DFT results

compound  space group  case  functional  remark  result  measured
rhombohedral Al2AsSb  R3m  -  MACE-MPA-0 (machine-learned potential)  -  lowest Γ-point phonon frequency excluding acoustic modes (imaginary reported as negative) 60.50 cm⁻¹  -
LiTaN2  R-3m  -  TPSS  -  conduction-band effective mass 0.69 m₀  -
orthorhombic TaMoGeSi3  Amm2  under biaxial strain of -1.5% in the (001) plane  DFT (PBEsol)  -  electronic density of states near the Fermi level (within about 0.2 eV) 0.269 states/eV per atom; E_strained − E_unstrained 8.969 meV atom⁻¹; avg. in-plane stress (+ = tension) -6.749 GPa  -
hexagonal MoSiC2  P63mc  under biaxial strain of +2% in the (0001) plane  SevenNet-l3i5 (machine-learned potential)  -  E_strained − E_unstrained 11.90 meV atom⁻¹; avg. in-plane stress (+ = tension) 8.021 GPa  -
MoOF2  P4/mmm  at 3 GPa  HSE06 hybrid DFT  -  calculated energy gap 0.00 eV  -
tetragonal RuCu  P4/mmm  -  DFT (PBE)  -  incompressibility 208 GPa  -
rhombohedral Li2NbAsO6  R3  under uniaxial strain of -1.5% in the [0001] direction  DFT (PBEsol)  doubtful  hole effective mass mh* harmonically averaged over directions 3.106 m₀  -
BiSbSeTe2  -  2D sheet, uniaxially strained in-plane by +1.6%, normal to a shortest lattice vector  DFT (PBE)  doubtful  E_vac − E_VBM 5.30 eV  -
tetragonal Fe6PtGa  P4/mmm  -  DFT (PBE)  -  lattice constant a 3.724 Å; lattice parameter c 7.279 Å; D_calc 9.868 g cm⁻³; mean nearest-neighbor separation 2.585 Å  -
Sc2SSe2  P-6m2  -  MACE-MPA-0 (machine-learned potential)  -  E_f -1.53 eV per atom  -
hexagonal Co2Al5  P63/mmc  under biaxial strain of +0.8% in the (0001) plane  DFT (PBEsol)  -  lattice strain perpendicular to the (0001) planes -0.379 %  -
hexagonal ScN  P63mc  constrained to the InN lattice  SevenNet-l3i5 (machine-learned potential)  without LO-TO splitting  top zone-centre optical mode 469 cm⁻¹  ScN (Fm-3m): highest zone-centre phonon 340.7 cm⁻¹ (film, spectroscopic ellipsometry)
rhombohedral K4Cl3Br  R-3m  (0001) biaxial strain, ε∥ = +3%, ε⊥ = 0  DFT (PBEsol)  -  lowest Γ-point phonon frequency excluding acoustic modes (imaginary reported as negative) 45.31 cm⁻¹; average electronic part of the relative permittivity 2.384  -
trigonal ZrGe2SiO8  P3  -  SevenNet-l3i5 (machine-learned potential)  -  E_f -2.26 eV per atom  -
orthorhombic KScZr2O6  Amm2  -  r2SCAN meta-GGA  -  E_f -3.35 eV per atom  -
monoclinic Pt2Bi3Sb  P21  -  revTPSS  doubtful: it includes the strain energy of another functional's geometry  E_f -0.27 eV per atom  -
trigonal CdZnTe2  P3m1  under biaxial strain of -2.4% in the (0001) plane  bond-order (force field)  without LO-TO splitting  top zone-centre optical mode 234 cm⁻¹  -
cubic Mn2Re2O7  Fd-3m  -  PET-OMat-S (machine-learned potential)  -  vL (polycrystal) 5.982 km s⁻¹; polycrystalline transverse sound velocity 3.184 km s⁻¹; θD^el 461.5 K  -
tetragonal Sr2InTaO6  I4/m  -  DFT (PBEsol)  -  D_calc 7.047 g cm⁻³; mean nearest-neighbor separation 2.119 Å; lattice constant a 5.693 Å; lattice parameter c 8.245 Å; average distance from the In site to its 6 nearest neighbors 2.144 Å  a = 5.778, c = 8.193 Å (diffraction)
ScFeCl6  -  2D sheet, both in-plane lattice constants changed by +1%  rSCAN  -  CBM depth below vacuum 6.40 eV  -
monoclinic Ta2GeSi3  C2  -  SevenNet-0 (machine-learned potential)  -  lowest Γ-point phonon frequency excluding acoustic modes (imaginary reported as negative) 86.29 cm⁻¹  -
CsSnBrI2 perovskite  P4/mmm  under biaxial strain of -1.5% in the (001) plane  rev-vdW-DF2  doubtful  E_strained − E_unstrained 3.077 meV atom⁻¹  -
Y2GeSiO7  Pm  -  DFT (PBEsol)  doubtful  hole effective mass mh* harmonically averaged over directions 5.958 m₀  -
GeBi2Te4  -  2D sheet, both in-plane lattice constants changed by +1%  PET-OMat-S (machine-learned potential)  -  E_strained − E_unstrained 1.067 meV atom⁻¹; average in-plane stress σ2D (+ tensile, − compressive) 0.719 N/m  -
trigonal YAlN2  P3m1  -  HSE06 hybrid DFT  -  calculated lowest direct bandgap 3.620 eV  -
trigonal WMo3S3Se5  P3m1  under biaxial strain of -1.2% in the (0001) plane  GFN1-xTB (tight binding)  doubtful: it relaxed to a cell whose proportions differ from the given one's by over 8%  calculated lowest direct bandgap 0.789 eV  -
GeScSbTe4  I-4m2  +1.5% uniaxial strain along [001]  HSE06 hybrid DFT  -  calculated energy gap 0.00 eV  -
Ge2SeTe  -  2D sheet  DFT-LDA  -  hole effective mass mh* harmonically averaged over directions 0.082 m₀  -
sinoite (Si2N2O)  -  under biaxial strain of -1% in the (001) plane  mBJ  -  calculated lowest direct bandgap 6.910 eV  -
monoclinic InCu7O4  C2/m  (001) biaxial strain, ε∥ = +2.25%, ε⊥ = 0  r2SCAN meta-GGA  -  E_strained − E_unstrained 7.880 meV atom⁻¹; avg. in-plane stress (+ = tension) 3.752 GPa  -
paraelectric LiNbO3  -  -  HSE06@PBE  -  calculated lowest direct bandgap 4.603 eV  LiNbO3 (R3c): smallest direct gap 4.0 eV (single crystal, 298 K, direct transition)
orthorhombic InS  -  starting from orthorhombic Pnnm  DFT-LDA  -  cell volume per atom 22.2 Å³/atom  volume 23.29 Å³/atom (diffraction)